Computed values

Calculations on a sheet of cadmium chloride with DFT (PBEsol) yield an electron affinity of 3.91 eV.
With DFT-LDA, we obtain for fluorite-type nickel disilicide (uniaxial strain ∥ [111]: -1%) a lowest optical phonon at the zone centre (negative if imaginary) of 314.3 cm⁻¹.
Calculations on molybdenum mononitride (P6₃/mmc) (-0.8% (0001) biaxial strain) with r2SCAN meta-GGA (remark: without LO-TO splitting) yield a highest zone-center phonon frequency of 612 cm-1.
With PET-OMat-S (machine-learned potential), we obtain for Cd₂MgS₂Se (P3m1) a volume of 26.4 Å³/atom.
Calculations on Zn₂NaGe₂ (I4/mmm) (uniaxial strain ∥ [001]: +1%) with DFT (PBEsol) yield a density of states within about 0.2 eV of the Fermi level of 0.191 states/eV per atom, an energy relative to the unstrained cell of 0.626 meV/atom and a uniaxial stress, positive in tension of 1.187 GPa.
With r2SCAN+rVV10, we obtain for Sn₂Li₇ (Cmmm) (uniaxial strain ∥ [010]: +0.5%) a volume of 17.7 Å³/atom. Measurements on unstrained Sn2Li7 (Cmmm) find a volume of 17.84 Å³/atom (diffraction).
Calculations on ThAu2 (P6/mmm) (at 6 GPa) with r2SCAN meta-GGA yield a volume of 21.6 Å³/atom. In the lab, ThAu2 (P6/mmm) at ambient pressure shows a volume of 22.25 Å³/atom (diffraction).
With DFT (PBEsol), we obtain for CdRh₂La₂ (P4/mbm) a density of states within about 0.2 eV of the Fermi level of 0.721 states/eV per atom.
With DFT (PBEsol), we obtain for ordered GaTe₀.₅S₀.₅ (R-3m) a density of states within about 0.2 eV of the Fermi level of 0.416 states/eV per atom and a mean Fermi velocity of 8.659 10⁵ m/s.
With DFT (PBE), we obtain for MoGeO₄ (Cmmm) a net magnetic moment of 0.00 μB/atom.
With PET-MAD-S 1.6 (machine-learned potential), we obtain for SnNa₂Br₃I₃ (Fmm2) a volume of 41.1 Å³/atom.
Calculations on HfPdSi4 (F222) (at 20 GPa) with r2SCAN+rVV10 yield a density of states within about 0.2 eV of the Fermi level of 0.421 states/eV per atom.
With DFT-LDA, we obtain for Sn₄Pt (Ccce) a volume of 23.0 Å³/atom. When Sn4Pt (Ccce) is measured, the volume is 23.39 Å³/atom (diffraction).
Calculations on lanthanum niobate (P-4m2) with DFT (PBE) (remark: without LO-TO splitting) yield a highest zone-center phonon frequency of 612 cm-1. Measurements on LaNbO4 (monoclinic fergusonite, C2/c) find a highest zone-centre phonon of 803.4 cm⁻¹ (powder, 300 K, Raman spectroscopy).
Calculations on wurtzite gallium nitride (P6₃mc) (+3% (0001) biaxial strain) with DFT (PBEsol) yield a calculated band gap of 1.53 eV. In the lab, unstrained GaN (wurtzite, P63mc) shows a band gap of 3.4 eV (at Γ).
Calculations on Bi₂Te (P-3m1) with PBE+D3 (remark: doubtful) yield a density of states within about 0.4 eV of the Fermi level of 0.496 states/eV per atom.
Calculations on hcp Hf (P63/mmc) with DFT (PBE) yield a volume of 22.5 Å³/atom. When it is measured, the volume is 22.35 Å³/atom (diffraction).
Calculations on PtH₄ (I4₁md) (+1% (001) biaxial strain) with HSE06@PBE yield a calculated band gap of 3.03 eV.
With DFT (PBEsol), we obtain for Al₆Ir₂Pt (Pmmm) (-0.5% (001) biaxial strain) a density of states within about 0.2 eV of the Fermi level of 0.389 states/eV per atom, an energy relative to the unstrained cell of 0.956 meV/atom and a mean in-plane stress, positive in tension of -1.905 GPa.
With PET-OMAD-S (machine-learned potential), we obtain for niobium-germanium (Pm-3m) (remark: doubtful: the cell is unstable against strain in DFT) an elastic constant C11 of 131.7 GPa, an elastic constant C12 of 174.1 GPa and an elastic constant C44 of 91.86 GPa.
Calculations on Pd₂CoFe₉ (P4/mmm) (-0.75% (001) biaxial strain) with DFT-LDA yield a net magnetic moment of 2.11 μB/atom.
With rSCAN, we obtain for CrSi2 (P6422) (-2.4% uniaxial strain along [0001]) a calculated band gap of 0.52 eV. When unstrained CrSi2 (C40, P6222) is measured, the band gap is 0.35 eV (thermal gap, resistivity and Hall effect).
Calculations on PbCrNb (P-62m) with DFT (PBE) (remark: doubtful: it includes the strain energy of another functional's geometry) yield a formation energy of 0.57 eV/atom.
With DFT (PBE), we obtain for W2SiC (P4/mmm) a lowest optical phonon at the zone centre (negative if imaginary) of -145.6 cm⁻¹.